Calculated properties

Compound	Space group	Functional	Remark	Result	expt.
orthorhombic GeIBr	Pnma, no. 62	HSE06	-	calculated VBM–CBM gap 3.05 eV	-
rhombohedral Pb<sub>2</sub>MgWO<sub>6</sub>	R-3, no. 148	HSE06	-	calculated VBM–CBM gap 3.32 eV	-
hexagonal Ba<sub>2</sub>(NO<sub>3</sub>)(OH)<sub>3</sub>	P-62m, no. 189	r2SCAN+rVV10	-	ΔE<sub>f</sub> -1.72 eV atom⁻¹	-
orthorhombic CsYZnSe<sub>3</sub>	Cmcm, no. 63	r2SCAN, of the electrons alone	-	optical birefringence 0.304; optical refractive index 2.244	-
NbRe2	P-3m1	r²SCAN	-	net spin moment 0.00 Bohr magnetons per atom	-
cubic Cs<sub>4</sub>(N<sub>3</sub>)<sub>3</sub>I	Im-3, no. 204	GGA-PBEsol	-	V/N 24.4 Å³ per atom	-
tetragonal SrPdSi<sub>3</sub>	I4mm, no. 107	r²SCAN	-	density ρ 4.97 g/cm³; formation energy with respect to competing phases 9 meV per atom; cohesive energy 4.51 eV atom⁻¹; DOS(E<sub>F</sub>) 0.31 per eV per atom	-
Cs2LiBiF6	Fm-3m	HSE06, of the electrons alone, at long wavelengths	-	optical birefringence 0.000; optical refractive index 1.560	-
Pb2LuSbO6	R3	r2SCAN, averaged at 300 K	-	avg. m<sub>h</sub>* 1.64 m_e	-
hexagonal Sc<sub>6</sub>RhTe<sub>2</sub>	P-62m, no. 189	r2SCAN+rVV10	-	ΔE<sub>f</sub> -0.88 eV atom⁻¹	-
hexagonal SrMg<sub>2</sub>Ag<sub>3</sub>	P6/mmm, no. 191	r²SCAN	-	density ρ 5.59 g/cm³; DOS(E<sub>F</sub>) 0.421 per eV per atom	-
Ti6In2H	P-3m1	linear response in r2SCAN	-	dimensionless e-ph coupling constant 0.57	-
monoclinic Na<sub>2</sub>ZrCl<sub>6</sub>	-	r2SCAN+rVV10	without LO-TO splitting	highest Γ-point phonon frequency 329 cm⁻¹	-
hexagonal LiGeBO<sub>4</sub>	P6<sub>3</sub>, no. 173	r2SCAN+rVV10	without LO-TO splitting	highest Γ-point phonon frequency 1143 cm⁻¹	-
rhombohedral ordered Mg<sub>0.5</sub>Zn<sub>0.5</sub>O	R-3m, no. 166	HSE06	-	calculated smallest direct band-gap energy E<sub>g</sub>,dir 4.84 eV	Mg0.5Zn0.5O (alloy, P63mc): band gap = 4.5 eV (film)
hexagonal Na<sub>4</sub>AgAuBi<sub>2</sub>	P-6m2, no. 187	r2SCAN+rVV10	-	density ρ 6.45 g/cm³; formation energy with respect to competing phases 42 meV per atom; cohesive energy 2.41 eV atom⁻¹; DOS(E<sub>F</sub>) 0.03 per eV per atom	-